First-principles data

cubic CaZrF6 (Fm-3m)
functional: DFT-r2SCAN
gap slope with pressure: 49.8 meV/GPa
calculated gap slope with log volume: -3.04 eV
calculated least direct gap slope with log volume: -3.04 eV
hydrostatic bulk modulus: 61.1 GPa
experiment: bulk modulus = 37 GPa (300 K)

Y2MgZrO6 (#14)
functional: DFT-r2SCAN
mean Bader basin volume (Y): 12.5 Å³
mean Bader basin volume (Mg): 4.6 Å³
mean Bader basin volume (Zr): 9.7 Å³
mean Bader basin volume (O): 13.8 Å³